Simulation summary

Formula & Space group & Case & Theory & Remark & Result & expt. \\
\hline
SrAl & R-3m & - & r2SCAN meta-GGA & - & formation energy -0.2 eV per atom & - \\
rhombohedral Bi$_{2}$Se$_{3}$ & - & Re incorporated on the Bi sublattice, substitution level 1/14 & DFT-LDA & doubtful: it includes the strain energy of another functional's geometry & substitution energy 2.9 eV & - \\
Hg$_{2}$OS & I-42d & - & DFT (PBEsol) & - & elastic constant C44 16.28 GPa; Poisson's ratio (Hill average) 0.441; longitudinal speed of sound in a polycrystal 3.158 km/s; transverse speed of sound in a polycrystal 1.028 km/s; elastic Debye temperature 125.9 K & - \\
VNi(110) & P4/mmm & 10.6 Å thick layer & DFT (PBEsol) & - & surface energy 3.0 J/m² & - \\
FeCo$_{6}$Pd(11-20) & P3m1 & 5.0 Å thick layer & HSE06 hybrid DFT & doubtful: the run may have ended in a false, metastable or unconverged electronic or spin state & net magnetic moment 1.9 μB per atom & - \\
CsTlTeSe$_{2}$ & C2/m & - & HSE06 hybrid DFT & doubtful: it includes the strain energy of another functional's geometry & formation energy -0.6 eV per atom & - \\
SrAg$_{6}$Sn$_{2}$ & P4/mmm & neutral Sn vacancy, 36-atom cell, chemical potentials of the pure elements & r2SCAN meta-GGA & - & formation energy 1.3 eV & - \\
Sc$_{3}$Cu(010) & Pnma & 4.3 Å thick layer & vdW-DF-cx & doubtful: it includes the strain energy of another functional's geometry & surface energy 1.9 J/m² & - \\
Heusler ZrNi$_{2}$Ga(110) & - & 10.7 Å thick layer & BEEF-vdW & - & surface energy 1.6 J/m² & - \\
Au$_{4}$In$_{3}$SnSb$_{4}$ & Cm & neutral Sn-on-Sb antisite defect (site 2 of 4), calculated in a cell of 36 atoms & BEEF-vdW & - & density of states within about 0.4 eV of the Fermi level 0.399 states/eV per atom & - \\
KCr$_{5}$S$_{8}$ & C2/m & neutral interstitial K, 28-atom cell, chemical potentials of the pure elements & r2SCAN meta-GGA & not the ground state & formation energy 0.5 eV & - \\
Zn$_{3}$Si$_{2}$GeP$_{6}$ & C2 & - & HSE06 hybrid DFT & - & volume 19 Å³ per atom & - \\
La2W2O9 & P-1 & - & r2SCAN meta-GGA & - & lattice constant a 7.048 Å; lattice constant b 7.296 Å; lattice constant c 7.305 Å & a = 7.249, b = 7.288, c = 7.043 Å (neutron powder diffraction, on the paper's own axes) \\
Ga$_{3}$Al$_{3}$P$_{4}$As$_{2}$ & P-4m2 & Hg incorporated on the Ga sublattice (next to 4 As), substitution level 1/12 & BEEF-vdW & doubtful & net spin moment of the cell 0.334 μB; largest spin moment on one atom 0.035 μB & - \\
Zr3RuRh2 & P-3m1 & (10-10) surface, 11.9 Å film & DFT (PBEsol) & - & surface energy 1.9 J/m² & - \\
TaCoCuAl & P4mm & Au incorporated on the Co sublattice, substitution level 1/8 & WC & doubtful: it includes the strain energy of another functional's geometry & substitution energy 1.1 eV & - \\
K4Sr3CdBi4 & I-42m & - & PET-OMAD-S (machine-learned potential) & - & shear modulus (Hill average) 6.45 GPa; Young's modulus (Hill average) 16.74 GPa; highest zone-centre vibration of the computed cell 146.6 cm⁻¹; energy of mixing from KSrBi and KCdBi in the P4/nmm structure 1.546 meV/atom; Poisson's ratio (Hill average) 0.296; longitudinal speed of sound in a polycrystal 2.218 km/s & - \\
ZrNb2Co4Ge4 & Immm & - & r2SCAN meta-GGA & - & theoretical band gap 0.0 eV & - \\
beta-Sr$_{2}$SiO$_{4}$ & P2$_{1}$/c & Ba incorporated on the Sr sublattice (8-fold site), substitution level 1/8 & DFT-LDA & doubtful: it includes the strain energy of another functional's geometry & substitution energy 0.6 eV & - \\
ordered NaSbSe$_{1.5}$S$_{0.5}$ & Pm & - & PBEsol+D3 & doubtful: it includes the strain energy of another functional's geometry & formation energy -0.7 eV per atom & - \\
GaTe & R-3m & ultrathin sheet, layer count 2 & HSE06+D3 & - & theoretical smallest direct gap 1.899 eV & GaTe (P63/mmc): smallest direct gap 1.45 eV (film, optical transmission) \\
Ca$_{3}$N$_{2}$(10-11) & P-3m1 & 14.8 Å thick layer & DFT (PBEsol) & - & theoretical band gap 1.0 eV & bulk Ca3N2 (α, anti-bixbyite, Ia-3): band gap 1.55 eV \\
RuRh2Ga3 & P4/mmm & neutral Ru-on-Rh antisite, 24-atom cell & rev-vdW-DF2 & - & density of states within about 0.4 eV of the Fermi level 0.397 states/eV per atom & - \\
CdHg3S2Se2 & Amm2 & - & HSE06 hybrid DFT & - & volume 28 Å³ per atom & - \\